DFT results

With DFT (PBEsol), we obtain for TaScB2 in Pmn21 (-1.5% [010] uniaxial strain) an electronic density of states near the Fermi level (within about 0.2 eV) of 0.514 states/eV per atom, an E(ε) − E(0) of 3.011 meV atom⁻¹ and a σ_uniaxial (tensile > 0) of -5.364 GPa.
Experimentally, CdO (Fm-3m) at ambient pressure has a volume of 12.94 Å³/atom (diffraction). With r2SCAN meta-GGA, we obtain for CdO in Fm-3m (at 16 GPa) a volume of 12.1 Å³ per atom.
Experiment gives In (I4/mmm) a volume of 26.14 Å³/atom (diffraction). With r2SCAN meta-GGA, we obtain for bcc In a volume of 26.3 Å³ per atom.
With DFT (PBEsol), we obtain for VTa5N6 in P-6 (+0.5% [1-100] uniaxial strain) a calculated energy gap of 0.00 eV.
Calculations on NiRuSi2 in P21 with DFT (PBEsol) yield a volume of 12.0 Å³ per atom.
Calculations on NbZr5N6 in P-3m1 (at the lattice parameters of Ti5NbN6) with r2SCAN meta-GGA yield a calculated energy gap of 0.00 eV.
Experiment gives InP (F-43m) a shear modulus of 33 GPa and a Young's modulus of 89 GPa. Calculations on InP in R-3m with GFN1-xTB (tight binding) yield a Voigt–Reuss–Hill shear modulus of 20.27 GPa, an aggregate Young's modulus Y (VRH) of 53.58 GPa, an elastic stiffness coefficient c11 of 66.94 GPa, an elastic stiffness coefficient c12 of 30.31 GPa, an elastic stiffness coefficient c13 of 37.45 GPa and an elastic stiffness coefficient c33 of 131.0 GPa.
Experimentally, Bi2O3 (phase not stated) has a band gap of 2.8 eV (n-type electrode). Calculations on epsilon-Bi2O3 in Pccn with B3LYP yield a calculated energy gap of 3.76 eV.
In the lab, Sc2O3 (Ia-3) shows a Poisson's ratio of 0.288 (polycrystal, 99.8% dense, ultrasonic pulse-echo), a longitudinal speed of sound of 8.803 km/s (polycrystal, 99.8% dense, ultrasonic pulse-echo) and a transverse speed of sound of 4.801 km/s (polycrystal, 99.8% dense, ultrasonic pulse-echo). With rigid-ion Morse (force field), we obtain for Sc2O3 in R-3 an elastic stiffness coefficient c44 of 75.03 GPa, a Hill-averaged Poisson ratio of 0.271, a polycrystalline longitudinal sound velocity of 8.743 km s⁻¹, a polycrystalline transverse sound velocity of 4.899 km s⁻¹ and a Debye temperature (elastic) of 701.8 K.
Calculations on PbSi3 in R3m (on the lattice of SnSi3) with r2SCAN meta-GGA yield an electronic density of states near the Fermi level (within about 0.2 eV) of 0.072 states/eV per atom.
Calculations on Y3LaSi6N8O6 in Cm with DFT (PBEsol) yield a reciprocal of the direction-averaged inverse hole effective mass of 1.394 m_e.
Calculations on a sheet of TiHfS2Se2 (strained +2% along both in-plane axes) with DFT (PBEsol) yield an average distance from each atom to its closest neighbor of 2.503 Å, a vertical distance between the top and bottom atoms of 3.187 Å, a shortest center-to-vertex distance in the Se coordination polyhedron of 2.572 Å and a maximum first-shell Se–neighbour separation r_max of 2.644 Å.
With r2SCAN meta-GGA, we obtain for Hf3ZrMoWN6 in R3 (+2.4% biaxial strain in the (0001) plane, other dimensions held) an average distance from each atom to its closest neighbor of 2.260 Å, a shortest center-to-vertex distance in the W coordination polyhedron of 2.229 Å and a maximum first-shell W–neighbour separation r_max of 2.286 Å.
Calculations on CaAl2TiO6 in R32 with MACE-MPA-0 (machine-learned potential) yield a lowest optical phonon frequency at Γ (imaginary shown as negative) of -342.9 cm^-1.
With DFT (PBE), we obtain for TiHfCN in R3m (remark: doubtful: it includes the strain energy of another functional's geometry) an enthalpy of formation of -1.47 eV per atom.
Calculations on SnGe4SiN8 in C2/m ((010)-plane biaxial strain: +1.2%) with DFT (PBE) yield a reciprocal of the direction-averaged inverse hole effective mass of 0.785 m_e, an E(ε) − E(0) of 4.034 meV atom⁻¹ and a direction-averaged in-plane stress σ_ip (positive for tension) of 5.598 GPa.
Calculations on Sc2F3Br3 in R3 with PBE+D3(BJ) (remark: doubtful) yield a reciprocal of the direction-averaged inverse hole effective mass of 0.962 m_e.
With DFT (PBEsol), we obtain for MoGa4 in Immm a volume of 16.8 Å³ per atom.
As measured, unstrained GeO2 (P42/mnm) has a static permittivity of 14.5 (single crystal, in the basal plane, infrared reflectance). With PBE+D3(BJ)-ATM, we obtain for rutile GeO2 ((001)-plane biaxial strain: -0.5%) a static k value of 14.3.
Calculations on Ge3SSeTe in Imm2 with DFT (PBE) yield a volume of 24.2 Å³ per atom.
With MACE-MPA-0+D3(BJ) (machine-learned potential), we obtain for SnZrO4 in C2 ((001)-plane biaxial strain: +1.5%) a volume of 23.6 Å³ per atom.
Calculations on TaLaMg2O6 in C2/m with DFT (PBE) yield a density of 5.591 g/cc, an average distance from each atom to its closest neighbor of 2.025 Å, a unit cell dimension a of 10.99 Å, a unit-cell parameter b of 5.413 Å, a cell parameter along the c axis of 5.250 Å and a cell angle beta (conventional cell) of 117.9 degrees.
Calculations on ordered Ga0.5Al0.5Sb in Cm with MACE-MPA-0 (machine-learned potential) yield an enthalpy of formation of -0.17 eV per atom.
Calculations on Nb2Ti3N5 in I4/mmm (+3% uniaxial strain along [100], other dimensions held) with PET-OMat-S (machine-learned potential) yield an E(ε) − E(0) of 12.24 meV atom⁻¹ and a σ_uniaxial (tensile > 0) of 12.30 GPa.
Calculations on ordered AlTe0.5Se0.5 in P4/mmm (at the lattice parameters of In2TeSe) with TPSS yield a calculated energy gap of 0.00 eV.
Calculations on Sr2H2ClBr in P4mm with PET-OMAD-S (machine-learned potential) (remark: without LO-TO splitting) yield a highest Γ-point phonon frequency of 945 cm^-1.
Calculations on TiHfSrBaO6 in P4/nmm ((001) in-plane biaxial strain of -2.25%, no out-of-plane cell relaxation) with r2SCAN meta-GGA yield an E(ε) − E(0) of 19.71 meV atom⁻¹ and a direction-averaged in-plane stress σ_ip (positive for tension) of -11.17 GPa.
Calculations on Bi2Se in P-3m1 ((10-10)-plane biaxial strain: +1%) with r2SCAN meta-GGA (remark: doubtful) yield an electronic density of states near the Fermi level (within about 0.4 eV) of 0.445 states/eV per atom and an E(ε) − E(0) of 1.050 meV atom⁻¹.
As measured, CdS (hexagonal, P63mc) at ambient pressure has a band gap of 2.42 eV. With PBE0, we obtain for wurtzite CdS in P63mc (at p = 3 GPa) a calculated energy gap of 2.81 eV.
Calculations on HfZr in P-6m2 (-3% biaxial strain in the (0001) plane) with DFT (PBEsol) yield a volume of 21.3 Å³ per atom.
Calculations on AlSc3O6 in Cm (at p = 4 GPa) with DFT (PBE) yield a unit cell dimension a of 12.57 Å, a unit-cell parameter b of 3.225 Å, a cell parameter along the c axis of 5.881 Å, a density of 3.615 g/cc, an average distance from each atom to its closest neighbor of 1.921 Å and an average distance from the Sc site to its first coordination shell of 2.096 Å.
Calculations on Ga2InAs3 in Imm2 (at the lattice parameters of InGa2P3) with DFT (PBE) yield a Voigt–Reuss–Hill shear modulus of 36.15 GPa, an aggregate Young's modulus Y (VRH) of 96.42 GPa, a Hill-averaged Poisson ratio of 0.334, a polycrystalline longitudinal sound velocity of 4.969 km s⁻¹ and a polycrystalline transverse sound velocity of 2.482 km s⁻¹.